HSE06 hybrid DFT gives L12 TiPt3 (#221) a volume of 14.9 Å³/atom. As measured, it has a volume of 14.80 Å³/atom (diffraction).
r2SCAN+D3(BJ) gives Ca2AlN4 (#139) a volume of 12.3 Å³/atom.
TASK predicts that SiBiS3 (#162) has a calculated band gap of 1.65 eV.
MS0 gives SrScAgSe3 (#63) a calculated smallest direct gap of 1.570 eV.
MACE-MPA-0 (machine-learned potential) predicts that ordered Ga0.25Al0.75As0.5P0.25Sb0.25 (#6) has a bulk modulus of 70 GPa.
TM predicts that NbCoPtSi2 (#119) has a density of states within about 0.2 eV of the Fermi level of 0.735 states/eV per atom.
DFT (PBEsol) gives Yb4AgPt3Sb4 (P-43m) a volume of 23.5 Å³/atom.
HSE06 hybrid DFT gives ZrAuGaSn (#2) a volume of 19.2 Å³/atom.
r2SCAN+rVV10 gives LaCuAgGe2 (I-4m2) a density of states within about 0.2 eV of the Fermi level of 0.253 states/eV per atom.
TASK predicts that LiHfPtGa (#216) has an electron effective mass of 1.49 m_e.
r2SCAN meta-GGA gives HfZr2N3 (#187) a resistivity at 300 K of 20.8 μΩ cm.
r2SCAN meta-GGA predicts that Ba8NiPt3 (#166) has a density of states within about 0.4 eV of the Fermi level of 0.628 states/eV per atom, a highest zone-centre vibration of the computed cell of 105.7 cm⁻¹ and an energy of mixing from Ba2Pt and Ba2Ni in the R-3m structure of 2.228 meV/atom.
r2SCAN+rVV10 predicts that ZrVSe4 (#12) (remark: without LO-TO splitting) has a highest zone-center phonon of 261 cm-1.
r2SCAN meta-GGA gives ordered Mg0.75Cd0.25S0.25Se0.25Te0.5 (#8) (remark: without LO-TO splitting) a highest zone-center phonon of 307 cm-1.
HSE06 hybrid DFT gives WO3 (Pbcm) (+0.75% uniaxial strain along [100]) a lattice constant a of 3.930 Å, a lattice constant b of 7.635 Å, a lattice constant c of 7.420 Å, a density of 6.916 g/cm³, a mean distance to the nearest neighbour of 1.785 Å and a shortest distance from O to its first shell of neighbours of 1.741 Å. As measured, unstrained WO3 (P21/c) has a density of 7.16 g/cm³ (specific gravity).
PET-OMAD-S (machine-learned potential) gives NaBrF2 (P63/mmc) (at 4 GPa) a lowest optical phonon at the zone centre (negative if imaginary) of -56.94 cm⁻¹.
HLE17 predicts that InGaAl4N6 (P3m1) has an electron effective mass of 0.35 m_e.
r2SCAN+SOC gives Ta2ZnAl (#38) (+3% (001) biaxial strain, out-of-plane dimension fixed) a density of states within about 0.2 eV of the Fermi level of 0.452 states/eV per atom, a mean Fermi velocity of 3.930 10⁵ m/s, an energy relative to the unstrained cell of 36.17 meV/atom and a mean in-plane stress, positive in tension of 11.13 GPa.
rVV10 predicts that skippenite (Bi2Se2Te) (R-3m) has a calculated smallest direct gap of 0.455 eV. In experiments on Bi2Se2Te (alloy, R-3m), the band gap is 0.25 eV (ARPES at 10-80 K).
MACE-MPA-0 (machine-learned potential) gives MgLa2Y (#99) (remark: without LO-TO splitting) a highest zone-center phonon of 197 cm-1.
PBE0-1/3 gives ordered In0.25Ga0.75Te0.5S0.5 (#156) (at 6 GPa) a calculated band gap of 1.68 eV.
r2SCAN meta-GGA predicts that In5GaP4Sb2 (#156) has a lattice constant a of 4.271 Å, a lattice constant c of 21.10 Å, a density of 5.037 g/cm³ and a mean distance to the nearest neighbour of 2.559 Å.
r2SCAN+D3(BJ)-ATM predicts that La2C (#164) has a density of states within about 0.2 eV of the Fermi level of 0.621 states/eV per atom, a mean Fermi velocity of 3.435 10⁵ m/s, a Drude plasma energy (mean over directions) of 2.915 eV, a Drude plasma energy (in the basal plane) of 2.986 eV, a Drude plasma energy (along c) of 2.770 eV and a resistivity times mean free path, ρλ (mean over directions) of 25.14 10⁻¹⁶ Ω m².
HSE06 hybrid DFT predicts that BaMnRhP2 (#119) has a volume of 18.8 Å³/atom.